{"compound": "rhombohedral Ti2NP", "space_group": "R-3m", "method": "PBE", "DOS near EF (about ±0.2 eV) [states/eV per atom]": 0.395, "average electron speed at the Fermi level [10⁵ m/s]": 2.835}
{"compound": "trigonal HfTaNbC3", "space_group": "P3m1", "method": "vdW-DF-C09", "DOS near EF (about ±0.4 eV) [states/eV per atom]": 0.289}
{"compound": "cubic STO", "space_group": "Pm-3m", "method": "PBE", "ΔEf [eV/atom]": -3.14, "observed": "formation enthalpy = -3.4839 eV/atom (298 K)"}
{"compound": "SnGe3Se4", "space_group": "Pm", "system": "+1.5% uniaxial strain along [010], other dimensions held", "method": "GW (G0W0 from PBE)", "computed direct band gap [eV]": 1.090}
{"compound": "triclinic Rb2InVF6", "space_group": "P-1", "method": "r2SCAN", "highest spin moment of any atom [μB]": 1.860}
{"compound": "Zr3TaC4", "space_group": "Pm-3m", "method": "r2SCAN", "bulk modulus [GPa]": 257}
{"compound": "triclinic LuAgV4O12", "space_group": "P-1", "method": "PBEsol", "ΔEf [eV/atom]": -2.38}
{"compound": "tetragonal Ba2SnTiO6", "space_group": "P4mm", "system": "+4.5% shear strain between [001] and [100]", "method": "PBEsol", "remark": "doubtful", "hole effective mass (harmonic mean over directions) [m0]": 1.120}
{"compound": "Re2MnO6", "space_group": "P42/mnm", "method": "PBE+U", "ΔEf [eV/atom]": -1.97}
{"compound": "tetragonal BaYMn2O5", "space_group": "P4/mmm", "system": "spins ferromagnetic", "method": "PBEsol", "net magnetization [Bohr magnetons per atom]": 0.88, "observed": "BaYMn2O5 (P4/nmm): saturation moment per atom = 0.1056 μB (powder, magnetization)"}
{"compound": "Lu3ZrS4", "space_group": "Pm-3m", "method": "PBEsol", "V/N [Å3/atom]": 18.3}
{"compound": "monoclinic NbVO5", "space_group": "Cm", "system": "-2.4% biaxial strain in the (001) plane", "method": "PET-MAD-S 1.6 (machine-learned potential)", "V/N [Å3/atom]": 13.0}
{"compound": "TaWMoN3", "space_group": "R3", "system": "+3% biaxial strain in the (0001) plane", "method": "PBEsol", "remark": "doubtful: the average over energy may be far from the value at the Fermi level itself, and can even change the other way", "DOS near EF (about ±0.2 eV) [states/eV per atom]": 0.505}
{"compound": "monoclinic InGaAl2P4", "space_group": "Pm", "method": "PBE", "V/N [Å3/atom]": 22.1}
{"compound": "cubic PTO", "space_group": "Pm-3m", "system": "started as Pmmm", "method": "PBE", "density [g/cm3]": 8.050, "average distance from each atom to its closest neighbor [angstrom]": 2.149, "lattice parameter along the a axis [angstrom]": 3.969, "minimum nearest-neighbour distance for Pb [angstrom]": 2.806, "observed": "a = 3.964 Å (cubic perovskite, cubic phase); PbTiO3 (P4mm): density = 7.9 g/cm³ (single crystal)"}
{"compound": "orthorhombic HfZrO4 (HZO)", "space_group": "P21212", "method": "SevenNet-0 (machine-learned potential)", "energy relative to the P4/nbm phase [meV/atom]": -46.31}
{"compound": "monoclinic Sc2GeSiO7", "space_group": "Cm", "method": "mBJ", "remark": "doubtful", "hole effective mass (harmonic mean over directions) [m0]": 3.687}
{"compound": "orthorhombic Ga2AlAs3", "space_group": "Imm2", "system": "+1.5% biaxial strain in the (001) plane", "method": "PBEsol", "longest Al bond length in the first coordination shell [angstrom]": 2.473, "lattice strain Δd/d0 of the (001) planes [%]": -1.469}
{"compound": "monoclinic ScGaN2", "space_group": "P2/m", "method": "r2SCAN", "computed direct band gap [eV]": 1.556}
{"compound": "orthorhombic BaPbHfZrO6", "space_group": "Pmmm", "system": "-2% uniaxial strain along [010]", "method": "PBEsol", "strain energy per atom [meV/atom]": 4.062, "σ_uniaxial (tensile > 0) [GPa]": -4.547}
{"compound": "orthorhombic CoCuBC", "space_group": "Amm2", "method": "PET-OMat-S (machine-learned potential)", "remark": "without LO-TO splitting", "highest Γ-point phonon frequency [cm^-1]": 987}
{"compound": "rhombohedral Y2SnTiO6", "space_group": "R32", "method": "PBEsol+U", "hole effective mass (harmonic mean over directions) [m0]": 2.264}
{"compound": "tetragonal AgCuIn4", "space_group": "I422", "system": "+2% uniaxial strain along [001]", "method": "r2SCAN", "lowest optical phonon frequency at Γ (imaginary shown as negative) [cm^-1]": 58.49}
{"compound": "cubic In4AsN3", "space_group": "P-43m", "method": "PBE", "V/N [Å3/atom]": 18.9}
{"compound": "tetragonal Ba2HfPbO6", "space_group": "P4/mmm", "system": "+0.75% biaxial strain in the (001) plane", "method": "PBEsol", "V/N [Å3/atom]": 15.1}
{"compound": "orthorhombic Ba10InAl10Bi", "space_group": "Pmm2", "system": "+2.4% biaxial strain in the (001) plane", "method": "r2SCAN", "DOS near EF (about ±0.4 eV) [states/eV per atom]": 0.455, "strain energy per atom [meV/atom]": 7.836, "average in-plane normal stress (+ tensile, − compressive) [GPa]": 1.500}
{"compound": "tetragonal CdIn2Te4 (cadmium indium telluride)", "space_group": "I-4", "system": "on the lattice of CdGa2Te4", "method": "LDA", "remark": "doubtful", "total (electronic + ionic) dielectric constant": 14.9}
{"compound": "NbNiAl2", "space_group": "I4/mmm", "method": "PBE", "ΔEf [eV/atom]": -0.17}
{"compound": "tetragonal ScSn2VO6", "space_group": "P4/mmm", "method": "PBE", "V/N [Å3/atom]": 12.6}
{"compound": "tetragonal Na3PS4 (sodium thiophosphate)", "space_group": "P-421c", "method": "PBEsol", "computed band gap Eg [eV]": 2.06, "observed": "band gap = 4.05 eV (powder, UV-vis diffuse reflectance)"}
{"compound": "rhombohedral SiGe", "space_group": "R3m", "method": "PET-OMat-S (machine-learned potential)", "V/N [Å3/atom]": 22.0}
{"compound": "Rb2HgF4", "space_group": "I4/mmm", "method": "PBE0@PBE", "computed direct band gap [eV]": 6.157}